Crystal; Symmetry; Theory; Formation enthalpy [eV per atom]; lab value
AlSb (aluminium antimonide); #119; r2SCAN; 0.11; AlSb (F-43m): formation enthalpy = -50.4 kJ/mol